{"formula": "Al2TiO5", "sg": "C2/c", "xc": "r2SCAN", "bulk modulus [GPa]": 229}
{"formula": "cubic CaSn3Te4", "sg": "No. 214", "xc": "HSE06", "calculated band gap [eV]": 1.0}
{"formula": "tetragonal CaCu2O4(211)", "sg": "No. 88", "xc": "r2SCAN", "ionization energy [eV]": 5.6}
{"formula": "La3NbO7", "sg": "Cmcm", "xc": "r2SCAN", "shear modulus [GPa]": 70, "Young's modulus [GPa]": 178}
{"formula": "Lu3Ru2In", "sg": "Cmcm", "case": "(010) surface", "xc": "RPBE", "adsorption energy of whole N2 in RPBE [eV]": -0.69}
{"formula": "trigonal InNbMoO7", "sg": "No. 147", "xc": "r2SCAN", "electronic permittivity by r2SCAN": 4.49}
{"formula": "La2MgO2Se2", "sg": "P42/nmc", "xc": "r²SCAN+rVV10", "shear modulus [GPa]": 39, "Young's modulus [GPa]": 100}
{"formula": "tetragonal Sn2GeO6", "sg": "No. 136", "xc": "r2SCAN", "calculated band gap [eV]": 1.8}
{"formula": "cubic K2Ba2Te3", "sg": "No. 198", "xc": "HSE06", "calculated band gap [eV]": 3.4}
{"formula": "monoclinic Pa2GeO6", "sg": "No. 8", "xc": "r2SCAN", "shear modulus [GPa]": 58, "Young's modulus [GPa]": 153}
{"formula": "trigonal Mg9Hg8Br18", "sg": "No. 162", "xc": "HSE06", "calculated band gap [eV]": 1.1}
{"formula": "In2Se3", "sg": "Cm", "measured": "In2Se3 (hexagonal): formation enthalpy -326.4 kJ/mol (298 K)", "xc": "r²SCAN+rVV10", "formation energy [eV per atom]": -0.6}
{"formula": "half-Heusler YPdSb(100)", "xc": "RPBE", "adsorption energy of H by RPBE [eV]": 0.26}
{"formula": "Hf3Si21N32", "sg": "P-6", "xc": "r2SCAN", "magnetic moment [μB per atom]": 0.0}
{"formula": "HfNiPd", "sg": "P4/nmm", "xc": "r2SCAN", "shear modulus [GPa]": 34, "Young's modulus [GPa]": 95}
{"formula": "tetragonal diniobium pentoxide", "sg": "No. 119", "measured": "Nb2O5 (C2/c): volume 11.91 Å³/atom (diffraction)", "xc": "r2SCAN", "volume [Å³ per atom]": 14}